1. MnPt3Cu4 in No. 71: DFT (r2SCAN) crystal density 13.92 g cm⁻³, ΔE vs. competing phases 25 meV atom⁻¹, cohesive energy of the solid 4.78 eV/atom, DOS at EF 0.29 per eV per atom
2. delafossite AgScO2: AFQMC on cohesion (against r2SCAN+rVV10) change in cohesive energy on going from DFT to auxiliary-field QMC -0.22 eV/atom
3. ferberite (FeWO4): r2SCAN+U+rVV10 maximum atomic magnetic moment μ_max 3.44 μ_B, spontaneous magnetization 0.00 T, energetic preference for ferromagnetism over the lowest-lying alternative ordering -6 meV per magnetic atom; vs lab value: ordered moment 4.75 μB (for Fe, 30 K, neutron powder diffraction)
4. Ti3Zn2 (110) in No. 139: DFT (r2SCAN) work function Φ 3.9 eV